Computed values

[PBEsol] scheelite-type YVO4: bulk modulus K = 154 GPa; vs measured: bulk modulus 138 GPa (powder, high-pressure XRD)
[SevenNet-l3i5 (machine-learned potential)] SrLaAg2Si2 (P-3m1): bulk modulus K = 54 GPa
[BEEF-vdW] BaY2O4 (Fd-3m): bulk modulus K = 101 GPa
[PBEsol] NiPtBr6 (R-3) (remark: not the ground state): bulk modulus K = 38 GPa